NiAs-type MgTe ((11-20) in-plane biaxial strain of -3%) was studied in GLLB-SC, where its theoretical band gap equals 2.13 eV. In the lab, unstrained MgTe (zincblende, F-43m) shows a band gap of 3.4 eV (direct, low temperature).
trigonal CaAl2SiSn in P3m1, #156 was studied in DFT-r2SCAN, where its ab-plane electron-phonon resistivity at 300 K equals 50.90 μΩ·cm, its phonon-limited resistivity along the c axis at 300 K equals 207.0 μΩ·cm, its electron-phonon coupling strength λ equals 0.286 and its conduction-electron mean free path at 300 K equals 8.597 nm.
Within DFT-r2SCAN, orthorhombic SnSrO3 in Imma, #74 (+0.75% shear deformation between [010] and [100]) is found to have an E_strain of 0.127 meV atom⁻¹ and a shearing stress of 0.413 GPa.
monoclinic ZrHf2S2Se4 in C2/m, #12 ((001) in-plane biaxial strain of -1%) was studied in r2SCAN+D3(BJ) (remark: without LO-TO splitting), where its highest-frequency Γ mode without LO–TO splitting equals 313 cm^-1.
Within rev-vdW-DF2, Ag2Cu2Al7In in Fmm2 is found to have a density of states N(E) averaged over approximately EF ± 0.4 eV of 0.280 states/eV per atom.
Within r2SCAN+D4, α-Bi2O3 is found to have a mean clamped-ion dielectric constant of 5.918 and a long-wavelength refractive index n∞ averaged over polarisation directions of 2.433. When it is measured, the refractive index is 2.42 (α (bismite), at 589 nm).
tetragonal AuK5O2S in P4/mmm, #123 was studied in SCAN+rVV10, where its theoretical band gap equals 1.61 eV.
Within DFT-PBEsol, hexagonal Ga5Si in P-62m, #189 is found to have a bulk modulus of 65 GPa.
tetragonal AlNbC in P4/nmm, #129 was studied in TM, where its density of states N(E) averaged over approximately EF ± 0.2 eV equals 0.456 states/eV per atom.
Within DFT (LDA), rhombohedral Ge2Si2C in R3m, #160 (+2.4% (0001) biaxial strain, out-of-plane dimension fixed) is found to have a density of states N(E) averaged over approximately EF ± 0.2 eV of 0.102 states/eV per atom, an E_strain of 12.71 meV atom⁻¹ and a mean in-plane normal stress in the tension-positive convention of 5.159 GPa.
rhombohedral InGeSb2 in R-3m, #166 (same cell size and shape as InSnSb2) was studied in AM05 (remark: without LO-TO splitting), where its highest-frequency Γ mode without LO–TO splitting equals 115 cm^-1.
ZnIn3AsS4 in P1 was studied in r2SCAN+D4, where its electron effective mass equals 0.18 m₀.
Within DFT-PBEsol, tetragonal TiPbO3 in P4mm, #99 ((100) in-plane biaxial strain of +2%) is found to have an E_strain of 4.313 meV atom⁻¹ and a mean in-plane normal stress in the tension-positive convention of 2.586 GPa.
Within DFT-r2SCAN, Sc2InAlN4 in Cmmm is found to have a lowest optical phonon frequency at Γ (imaginary shown as negative) of 140.5 cm^-1, an average lattice thermal conductivity at 300 K of 9.145 W m⁻¹ K⁻¹ and an orientation-averaged phonon thermal conductivity at 300 K for isotopically pure material of 9.149 W m⁻¹ K⁻¹.
orthorhombic PtAuRuTi in Pmmm, #47 (same cell size and shape as TiRuIrPt) was studied in DFT-PBEsol, where its bulk resistivity at room temperature equals 20.3 μΩ·cm.
SrSnTe2 in Cm was studied in DFT-HSE06, where its mean atomic volume equals 35.9 Å3/atom.
monoclinic Ag4KCsRb2Te4 in C2/m, #12 was studied in PET-OMat-S (machine-learned potential), where its heat of formation equals -0.66 eV per atom.
Within LC-ωPBE, tetragonal LuSb2O4Cl in P4/mmm, #123 ((100) in-plane biaxial strain of +0.8%) is found to have a theoretical band gap of 6.40 eV.
monoclinic Ta2MgO6 in C2/m, #12 was studied in DFT-PBEsol, where its avg. NN distance at the Ta site (5 neighbors) equals 1.960 Å.
NbPt3 in Pm-3m was studied in DFT-r2SCAN, where its mean atomic volume equals 15.7 Å3/atom. Experimentally, NbPt3 (P21/m) has a volume of 15.35 Å³/atom (diffraction).
Within DFT-r2SCAN, HfTiCu in I4mm is found to have a unit-cell parameter a of 3.056 Å, a unit-cell edge length c of 10.82 Å, a crystal density of 9.522 g/cm3 and a mean nearest-neighbour distance of 2.725 Å.
Within PET-OMAD-S (machine-learned potential), MgScCu2 in P63/mmc is found to have a mean atomic volume of 16.2 Å3/atom.
LiSr4B3N6 in Im-3m was studied in DFT-r2SCAN, where its mean clamped-ion dielectric constant equals 3.888, its long-wavelength refractive index n∞ averaged over polarisation directions equals 1.972 and its birefringence (ne − no) equals 0.000.
Within DFT-r2SCAN, YCoC2 in Amm2 is found to have a mean atomic volume of 11.9 Å3/atom.
RbCd2BO3BrCl in R3 was studied in DFT-HSE06 (remark: without LO-TO splitting), where its highest-frequency Γ mode without LO–TO splitting equals 1257 cm^-1.
Within rev-vdW-DF2, stibnite-type Bi2S3 (remark: doubtful: it includes the strain energy of another functional's geometry) is found to have a heat of formation of -0.50 eV per atom. Experimentally, it has a formation enthalpy of -149 kJ/mol (D5_8 type, 298 K).
BaPdCuGa in R3m (-3% biaxial strain in the (0001) plane) was studied in rev-vdW-DF2, where its density of states N(E) averaged over approximately EF ± 0.2 eV equals 0.607 states/eV per atom, its average electron speed at the Fermi level equals 5.226 10⁵ m/s and its mean in-plane normal stress in the tension-positive convention equals -4.115 GPa.
Within DFT-HSE06, orthorhombic Y3SbS2 in Immm, #71 is found to have a lowest optical phonon frequency at Γ (imaginary shown as negative) of 71.69 cm^-1.
cubic Be4Te3O in P-43m, #215 was studied in DFT-r2SCAN, where its mean atomic volume equals 17.7 Å3/atom.
trigonal Bi2O2S in P-3m1, #164 (+2% (0001) biaxial strain, out-of-plane dimension fixed) was studied in PET-OMat-S (machine-learned potential), where its lowest optical phonon frequency at Γ (imaginary shown as negative) equals 56.61 cm^-1.
Within DFT (LDA), In3PSb2 in P3m1 (remark: without LO-TO splitting) is found to have a highest-frequency Γ mode without LO–TO splitting of 301 cm^-1.
Within DFT-PBEsol, tetragonal CuAu3Cl4 in I-42m, #121 is found to have a crystal density of 7.087 g/cm3, a mean nearest-neighbour distance of 2.376 Å, a unit-cell parameter a of 5.733 Å, a unit-cell edge length c of 11.35 Å and an avg. NN distance at the Au site (4 neighbors) of 2.549 Å.